DFT results

GeSb2Se2Te2 (I-4m2) | r2SCAN | lattice constant a: 5.872 Å | lattice constant c: 11.94 Å | density: 5.882 g/cm³ | mean distance to the nearest neighbour: 2.908 Å
CrTaS2Se2 (No. 156), (0001) in-plane biaxial strain of +0.75% | LDA | density of states within about 0.2 eV of the Fermi level: 0.546 states/eV per atom | energy relative to the unstrained cell: 1.607 meV/atom | mean in-plane stress, positive in tension: 1.826 GPa
cubic zinc sulphide, at 6 GPa | PBE | calculated smallest direct gap: 2.325 eV; vs measured: ZnS (sphalerite, F-43m) at ambient pressure: band gap 3.6 eV
cotunnite (lead(II) chloride), (010) in-plane biaxial strain of +0.75% | r2SCAN | volume: 26.8 Å³ per atom; vs measured: unstrained PbCl2 (Pnma): volume 25.91 Å³/atom (diffraction)
gallium aluminum antimonide GaAl2Sb3 (No. 156) | PBE+D3 | volume: 29.7 Å³ per atom
rhenium niobium telluride ReNbTe4 (No. 156) | LDA | density of states within about 0.2 eV of the Fermi level: 0.812 states/eV per atom | spin polarisation near the Fermi level: 24.69 % | largest spin moment on one atom: 0.638 μB
ordered MgZr0.5Hf0.5O3 (No. 123) | SevenNet-l3i5 (machine-learned potential) | volume: 13.8 Å³ per atom
tungsten ditelluride (WTe2), two-dimensional crystal, ε = +3% along the shortest lattice translation, zero transverse strain | PBEsol | electron affinity: 3.77 eV
manganese ruthenium arsenide MnRuAs (No. 189), at 1.5 GPa | PBEsol | magnetic moment: 1.30 μB per atom; vs measured: MnRuAs (Fe2P type, P-62m) at ambient pressure: saturation moment per atom 1.3 μB
NaLi2Bi3S6 (C2/m), +3% biaxial strain in the (010) plane, other dimensions held | PBE | mean distance to the nearest neighbour: 2.779 Å | shortest distance from S to its first shell of neighbours: 2.692 Å | longest distance from S to its first shell of neighbours: 3.008 Å
wurtzite lithium bromide | rSCAN | volume: 25.2 Å³ per atom; vs measured: LiBr (Fm-3m): volume 20.81 Å³/atom (diffraction)
intermetallic Ba3Al2Sn2 (No. 71), (001) in-plane biaxial strain of +2.4% | PET-OMat-S (machine-learned potential) | volume: 37.6 Å³ per atom; vs measured: unstrained Ba3Al2Sn2 (Immm): volume 35.41 Å³/atom (diffraction)
Bi6TeSe5 (No. 156) | LDA (remark: doubtful: it includes the strain energy of another functional's geometry) | formation energy: -0.31 eV per atom
PbSnCO (No. 156) | rev-vdW-DF2 | formation energy: 0.01 eV per atom
KSrCO3F (No. 187) | r2SCAN | electron effective mass: 0.61 electron masses
K2TaSbO6 (Fm-3m) | PBE | lowest optical phonon at the zone centre (negative if imaginary): 144.2 cm⁻¹ | mean electronic relative permittivity: 4.601 | long-wavelength refractive index (mean over directions): 2.145 | birefringence (extraordinary less ordinary index): 0.000
anti-CdCl2-type Cs2O (R-3m), at 6 GPa | HSE06@PBE | calculated band gap: 3.44 eV; vs measured: Cs2O (R-3m) at ambient pressure: band gap 2.0 eV (approximate)
Ga4GeS8 (C2/m) | PBE+D3(BJ) | formation energy: -0.57 eV per atom
4H-ZnSe (P63mc), +2.4% biaxial strain in the (0001) plane | PBEsol | lowest optical phonon at the zone centre (negative if imaginary): 39.73 cm⁻¹
intermetallic MnFePt2Ni4 (No. 12), under uniaxial strain of +0.75% in the [001] direction | PBE | longest distance from Fe to its first shell of neighbours: 2.658 Å | mean transverse strain: -0.208 %
lanthanum yttrium aluminum oxide LaYAl2O6 (No. 155), (0001) in-plane biaxial strain of -2.4% | PBEsol | calculated smallest direct gap: 4.413 eV
ordered Hf0.5Ti0.5N (No. 59), (001) in-plane biaxial strain of +3% | PET-OMat-S (machine-learned potential) | volume: 11.2 Å³ per atom
barium lanthanum manganese oxide Ba2LaMn3O7 (No. 47) | PBE+U | volume: 15.3 Å³ per atom
barium bismuth niobium oxide Ba2BiNbO6 (No. 225) | PBEsol (remark: doubtful) | electron effective mass: 0.92 electron masses
SnSeS (No. 1), +1% biaxial strain parallel to (001), zero out-of-plane strain | PBE+D3(BJ) | hole mass (harmonic mean over directions): 0.537 m_e | energy relative to the unstrained cell: 2.012 meV/atom | mean in-plane stress, positive in tension: 1.365 GPa
Al2InN3 (P-3m1), -1% biaxial strain in the (0001) plane | PBE | volume: 9.8 Å³ per atom
Te2V2O9 (Fdd2) | PET-MAD-S 1.6 (machine-learned potential) | volume: 13.3 Å³ per atom; vs measured: volume 13.21 Å³/atom (diffraction)
Ge2Si (No. 44), at 4 GPa | PET-MAD-S 1.6 (machine-learned potential) | volume: 20.8 Å³ per atom
ordered In0.5Ga1.5O3 (No. 8) | SevenNet-l3i5+D3(BJ) (machine-learned potential) | formation energy: -1.84 eV per atom
Ba2RuPbO6 (P4/mmm) | SevenNet-l3i5 (machine-learned potential) (remark: without LO-TO splitting) | highest zone-center phonon: 607 cm⁻¹
scandium bismuth iron oxide ScBi2FeO6 (No. 146), (0001) in-plane biaxial strain of +0.5% | PBE | strain normal to the (0001) plane: -0.310 %
Ge3Si (C2/m) | GFN1-xTB (tight binding) (remark: without LO-TO splitting) | highest zone-center phonon: 423 cm⁻¹